DFT results

monoclinic VTi2HfO8 (Pm) (+1.6% uniaxial strain along [100]) was studied in r2SCAN, where its volume equals 11 Å^3/atom.

When Co (Fm-3m) is measured, the volume is 11.13 Å³/atom (291 K, diffraction). Within PBE, cubic cobalt (Co) (Fm-3m) is found to have a volume of 11 Å^3/atom.